Ta2TiW [P4/mmm] by PBEsol (remark: without LO-TO splitting) → highest Γ-point phonon frequency 241 cm⁻¹
Al3GaO8Zn2 [R-3m], (0001) in-plane biaxial strain of +2.4% by r²SCAN (remark: without LO-TO splitting) → highest Γ-point phonon frequency 730 cm⁻¹
Bi4Rh4SSe3 [R3], [11-20] axis strained by +1.6%, remaining dimensions unchanged by PBEsol (remark: without LO-TO splitting) → highest Γ-point phonon frequency 283 cm⁻¹
InGaAl2Sb4 [I-4] by PBEsol (remark: without LO-TO splitting) → highest Γ-point phonon frequency 318 cm⁻¹
AsCaMoO6 [P312] by PET-OMat-S (machine-learned potential) (remark: without LO-TO splitting) → highest Γ-point phonon frequency 721 cm⁻¹
WF5 [C2/c], -1.2% biaxial strain in the (001) plane by rVV10 (remark: without LO-TO splitting) → highest Γ-point phonon frequency 689 cm⁻¹ [observed: unstrained WF5 (C2/m): highest zone-centre phonon = 751 cm⁻¹ (powder, 295 K, ATR infrared spectroscopy)]
As2Cd2PSbSi2 [C2], uniaxially strained by -1% along [010] by PET-MAD-S 1.6 (machine-learned potential) (remark: without LO-TO splitting) → highest Γ-point phonon frequency 441 cm⁻¹
NbNi2 [Fd-3m] by r²SCAN (remark: without LO-TO splitting) → highest Γ-point phonon frequency 387 cm⁻¹
L12 CrNi3 [Pm-3m] by MACE-MPA-0 (machine-learned potential) (remark: without LO-TO splitting) → highest Γ-point phonon frequency 251 cm⁻¹
GeSbSe3 [R-3], uniaxially strained by +1% along [1-100] by rVV10 (remark: without LO-TO splitting) → highest Γ-point phonon frequency 294 cm⁻¹
HfPtPd2 [P4/mmm] by PBEsol (remark: without LO-TO splitting) → highest Γ-point phonon frequency 201 cm⁻¹
Ca3O4Pt [I4/mmm] by HSE06 (remark: without LO-TO splitting) → highest Γ-point phonon frequency 746 cm⁻¹
BaBi2O4 [C2/m], at p = 4.5 GPa by HSE06+D3(BJ) (remark: without LO-TO splitting) → highest Γ-point phonon frequency 694 cm⁻¹
Ti4MoWC4 [Pm], +1.5% biaxial strain in the (001) plane, other dimensions held by PET-MAD-S 1.6 (machine-learned potential) (remark: without LO-TO splitting) → highest Γ-point phonon frequency 645 cm⁻¹
CCdN2 [I-4m2] by PET-OMat-S (machine-learned potential) (remark: without LO-TO splitting) → highest Γ-point phonon frequency 2053 cm⁻¹
Mg3BAsO3 [P63/mmc] by PBEsol (remark: without LO-TO splitting) → highest Γ-point phonon frequency 1362 cm⁻¹
Al4TeSeS2 [R3m] by r²SCAN+D3(BJ) (remark: without LO-TO splitting) → highest Γ-point phonon frequency 471 cm⁻¹
CInTa3 [Cmcm] by r²SCAN (remark: without LO-TO splitting) → highest Γ-point phonon frequency 749 cm⁻¹
Se2Si [P-3m1] by vdW-DF3-opt2 (remark: without LO-TO splitting) → highest Γ-point phonon frequency 455 cm⁻¹ [observed: Se2Si (bulk chain structure of edge-sharing tetrahedra, Ibam): highest zone-centre phonon = 515 cm⁻¹ (Raman)]
Ga3In2N5 [I-4m2] by r²SCAN (remark: without LO-TO splitting) → highest Γ-point phonon frequency 673 cm⁻¹
Fe2Nb9Ru [C2/m], (001) in-plane biaxial strain of -1% by SevenNet-0 (machine-learned potential) (remark: without LO-TO splitting) → highest Γ-point phonon frequency 178 cm⁻¹
Ga2SeTe [P-6m2], [11-20] axis strained by +2.4%, remaining dimensions unchanged by r²SCAN+D3(BJ) (remark: without LO-TO splitting) → highest Γ-point phonon frequency 295 cm⁻¹
Al4AsN3 [P3m1], at p = 3 GPa by r²SCAN (remark: without LO-TO splitting) → highest Γ-point phonon frequency 840 cm⁻¹
Ba2O6SnZr [Fm-3m] by r²SCAN (remark: without LO-TO splitting) → highest Γ-point phonon frequency 776 cm⁻¹